DFT results

SevenNet-0+D3(BJ) (machine-learned potential) run on M'-YTaO4 (space group #13) finished: volume = 12.4 Å³/atom; vs measured: volume = 12.22 Å³/atom (diffraction)
DFT (PBEsol) run on trigonal VNb2TiN4 (space group #156) finished: volume = 9.8 Å³/atom